Q: What does GFN1-xTB (tight binding) give for InB3N4 [P-43m]?
A: The calculated energy gap is 3.8 eV.

Q: What does HSE give for InGa4Sb5 [R3m] (ε_biax = +1.2% in the (0001) plane)?
A: The calculated energy gap is 0.3 eV.

Task: estimate the SOGGA11 result for Mo3GaC2 [P63/mmc] (on the lattice of V3GaC2).
Answer: calculated energy gap 0.0 eV

Measurements on BaSi2 (Pnma) find a band gap of 1.24 eV (diffuse reflectance).
Task: estimate the HISS result for orthorhombic BaSi2.
Answer: calculated energy gap 1.4 eV

Task: estimate the r²SCAN result for ZnN2 [C2/m] (at the lattice parameters of HgN2) (remark: doubtful).
Answer: calculated energy gap 0.5 eV

Task: estimate the HSE result for YTeF [P4/nmm].
Answer: calculated energy gap 0.7 eV

Task: estimate the HSE result for Sc2Mg [Cmcm].
Answer: calculated energy gap 0.0 eV

Q: What does HSE give for KTlTeSe4 [Cm] ((001) biaxial strain, ε_∥ = +2.4%, ε_⊥ = 0)?
A: The calculated energy gap is 1.4 eV.

Task: estimate the PBEsol+DMFT result for NbAuAl [P6_3/mmc].
Answer: calculated energy gap 0.0 eV

Q: What does HSE give for SrMg2N2 [P-3m1] (+1.5% uniaxial strain along [1-100], other dimensions held)?
A: The calculated energy gap is 2.8 eV.

Q: What does HSE give for Mo5Al [Cmmm] (at the lattice parameters of Ta5Al)?
A: The calculated energy gap is 0.0 eV.

Q: What does HSE give for Ag2InScO4 [P-3m1]?
A: The calculated energy gap is 2.2 eV.

Task: estimate the QSGW result for BaPdO3 [P6_3mc] (uniaxially strained by +2.4% along [11-20]).
Answer: calculated energy gap 4.1 eV

Task: estimate the HISS result for AgHfNbO5 [C2/c] (on the lattice of AgHfVO5).
Answer: calculated energy gap 4.4 eV

Q: What does HSE give for In2SbBi [I-42d]?
A: The calculated energy gap is 0.0 eV.

Experimentally, LiCu3TiTe4 (P-43m) has a band gap of 1.34 eV (powder, diffuse reflectance).
Task: estimate the GGA-PBEsol result for LiCu3TiTe4 [P-43m].
Answer: calculated energy gap 1.0 eV

Task: estimate the TASK result for BaMgSe2 [Cm].
Answer: calculated energy gap 3.3 eV

In experiments on unstrained Ag2CdSiS4 (Pmn21), the band gap is 2.56 eV (powder, diffuse reflectance).
Q: What does B1WC give for wurtz-stannite Ag2CdSiS4 (ε_biax = +0.8% in the (010) plane)?
A: The calculated energy gap is 2.1 eV.

When MnTe (zincblende, F-43m) is measured, the band gap is 3.2 eV (film, s-p bandgap, MBE epilayer, optical reflectance).
Task: estimate the PBEsol+DMFT result for zinc-blende MnTe.
Answer: calculated energy gap 2.3 eV

Q: What does DFT-LDA give for Cs4HFBr2 [P2/m]?
A: The calculated energy gap is 3.2 eV.

Q: What does GGA-PBEsol give for Ti4Ta4SiGe3 [Amm2] (at the lattice parameters of Zr4Ta4SiGe3)?
A: The calculated energy gap is 0.0 eV.

Task: estimate the rSCAN result for Sc2InN3 [P-3m1].
Answer: calculated energy gap 1.4 eV

Q: What does SCAN give for NbCo2Cu [Fm-3m] (ε_biax = +1.5% in the (001) plane)?
A: The calculated energy gap is 0.0 eV.

Task: estimate the DSH result for Sr4O2I3Br [Cm].
Answer: calculated energy gap 5.8 eV

Q: What does HSE give for CuTl2PS2 [I-4m2] (at the lattice parameters of CuIn2PS2)?
A: The calculated energy gap is 0.0 eV.

In the lab, NbNO (P21/c) shows a band gap of 2.1 eV (film).
Task: estimate the GGA-PBEsol result for baddeleyite-type NbNO (ε_biax = +1.5% in the (010) plane).
Answer: calculated energy gap 1.7 eV

Q: What does BEEF-vdW give for TaCu2 [I4/mmm]?
A: The calculated energy gap is 0.0 eV.

Q: What does HSE give for HfZr3CN3 [P3m1]?
A: The calculated energy gap is 0.0 eV.

Q: What does GW (G0W0 from HSE06) give for Ca2SnGeS4 [P2/m] (at the lattice parameters of Ca2SnGeSe4)?
A: The calculated energy gap is 2.2 eV.

Measurements on GaS (β) find a band gap of 2.5 eV (indirect).
Q: What does HSEsol give for GaS [C2/m]?
A: The calculated energy gap is 2.6 eV.

Task: estimate the HSE result for VFe3 [Pm-3m] (-0.5% uniaxial strain along [111]) (remark: doubtful).
Answer: calculated energy gap 0.0 eV

Q: What does GGA-PBEsol give for Rh2PdZn3 [P4/mmm] (+0.5% biaxial strain in the (100) plane)?
A: The calculated energy gap is 0.0 eV.